First-principles data

Experiment gives PrNi4Cd (F-43m) a = 7.129 Å (X-ray diffraction). Within PBEsol, PrNi4Cd (space group F-43m) is found to have a lattice constant a of 6.955 Å. Within r2SCAN, Mo substituting for Mn in MnFeCo2Ni4 (space group P-4m2) (1 in 4) is found to have a lattice constant a of 3.571 Å, a lattice constant c of 6.970 Å, a mean distance from the doped site to its 12 nearest neighbours of 2.523 Å and a change in volume per atom of 0.446 %. Within r2SCAN, VAl4O7 (space group Cmcm) is found to have a lattice constant a of 12.80 Å, a lattice constant b of 7.142 Å and a lattice constant c of 5.988 Å. FeCo3Pd3 (space group Imm2) was studied in PBEsol, where its lattice constant a equals 2.641 Å, its lattice constant b equals 3.545 Å, its lattice constant c equals 18.73 Å, its density equals 10.45 g/cm³, its mean distance to the nearest neighbour equals 2.489 Å and its shortest distance between two atoms equals 2.353 Å. When MoPt2Si3 (Pmc21) is measured, a = 3.484, b = 9.151, c = 5.482 Å (293 K, diffraction, on the paper's own axes). Within r2SCAN, MoPt2Si3 (space group Pmc21) is found to have a lattice constant a of 3.495 Å, a lattice constant b of 9.201 Å, a lattice constant c of 5.499 Å, a density of 10.71 g/cm³, a mean distance to the nearest neighbour of 2.436 Å and a mean distance from Mo to its 10 nearest neighbours of 2.670 Å. Na substituting for Sr in SrAuSbSe3 (space group P21/m) (1 in 4) was studied in r2SCAN, where its lattice constant a equals 8.230 Å, its lattice constant b equals 4.045 Å, its lattice constant c equals 10.01 Å, its mean distance from the doped site to its 9 nearest neighbours equals 3.259 Å and its change in volume per atom equals 0.283 %. Within HSE06, Ge substituting for C in monoclinic barium carbonate (1 in every 8 substituted) is found to have a lattice constant a of 4.555 Å, a lattice constant b of 5.383 Å, a lattice constant c of 7.045 Å, a mean distance from the doped site to its 3 nearest neighbours of 1.677 Å and a change in volume per atom of 2.489 %. Ca3GeS4 (space group Pmm2) was studied in r2SCAN, where its lattice constant a equals 3.964 Å, its lattice constant b equals 11.34 Å and its lattice constant c equals 4.047 Å. Ga substituting for Mg in Ca2MgO3 (space group P-3m1) (1 in every 4 substituted) was studied in r2SCAN, where its lattice constant a equals 3.288 Å, its lattice constant c equals 7.998 Å, its mean distance from the doped site to its 6 nearest neighbours equals 2.301 Å and its change in volume per atom equals 1.907 %. Within r2SCAN, Nb substituting for Ga in Ga2Te5 (space group I4/m) (12.5% Nb) is found to have a lattice constant a of 8.153 Å, a lattice constant c of 6.971 Å, a mean distance from the doped site to its 4 nearest neighbours of 2.744 Å and a change in volume per atom of 0.824 %. Within r2SCAN, Co4Cu (space group I4/mmm) is found to have a lattice constant a of 2.494 Å and a lattice constant c of 17.67 Å. Within r2SCAN, Pd substituting for Rh (14-fold site) in Sc3RhPt3 (space group R-3) (1 in every 4 substituted) is found to have a lattice constant a of 12.25 Å, a lattice constant c of 5.551 Å, a mean distance from the doped site to its 14 nearest neighbours of 2.970 Å and a change in volume per atom of 0.235 %.